Calculated properties

PBE+D3(BJ) predicts that a two-dimensional crystal of ordered Sb2Se0.5Te2.5 in C2/m (2 layers) has a calculated E_g (direct) of 0.365 eV.
LAK gives tetragonal BaO2 a calculated E_g (direct) of 2.833 eV.
HSEsol predicts that a (0 1 0)-oriented SnGeSi surface in Cm (8.4 Å film, hydrogen-capped) has a calculated E_g (direct) of 1.869 eV.
Experimentally, Bi2Se3 (tetradymite-type layered, R-3m) has an optical gap of 0.58 eV (few layers, film, 4 layers, optical absorption). HSE06@PBE gives a two-dimensional crystal of rhombohedral Bi2Se3 (2 layers) a calculated E_g (direct) of 0.867 eV.
HSE06@PBE predicts that a two-dimensional crystal of BiSbTe3 in R3m (1 layer) has a calculated E_g (direct) of 1.421 eV.
HSE06@PBE predicts that SnGe2C3 in Imm2 has a calculated E_g (direct) of 2.431 eV.
DFT-HSE06 gives a (110) thin film of InP (about 8 Å thick, with As for the outermost P) a calculated E_g (direct) of 1.739 eV.
DFT-PBEsol predicts that a (0 0 1)-oriented scheelite-type HfGeO4 surface (10.4 Å film) has a calculated E_g (direct) of 3.921 eV.
PBE0@PBE gives a (110) thin film of InN (about 11 Å thick, with B for the outermost In) a calculated E_g (direct) of 1.600 eV.
HSEsol gives a (11-20)-oriented MgHgSeTe surface in P3m1 (8.9 Å film) a calculated E_g (direct) of 2.028 eV.
SCAN predicts that a sheet of SnPS3 in R-3 (1 layer) has a calculated E_g (direct) of 2.176 eV.
HSE06@PBE predicts that a (1 0 0)-oriented Cd3SSe2 surface in I-4m2 (4.3 Å film) has a calculated E_g (direct) of 2.734 eV.
DFT-PBE predicts that a (0 1 0)-oriented InGa2P3 surface in Imm2 (11.8 Å film) has a calculated E_g (direct) of 1.505 eV.
In the lab, bulk SnSe (orthorhombic layered Pmcn, Pnma) shows a smallest direct gap of 1.05 eV (300 K, polarised white-light reflection/transmission). DFT-PBEsol gives the (001) surface of rock-salt SnSe in Fm-3m (14.9 Å film) (remark: doubtful: the gap is so narrow that the bands may be crossed or inverted) a calculated E_g (direct) of 0.076 eV.
HSE06@PBE predicts that a two-dimensional crystal of ordered MoS1.5Te0.5 in Cm (2 layers) has a calculated E_g (direct) of 1.187 eV.
LAK predicts that a two-dimensional crystal of PbC2O4 in P-1 (1 layer) has a calculated E_g (direct) of 3.507 eV.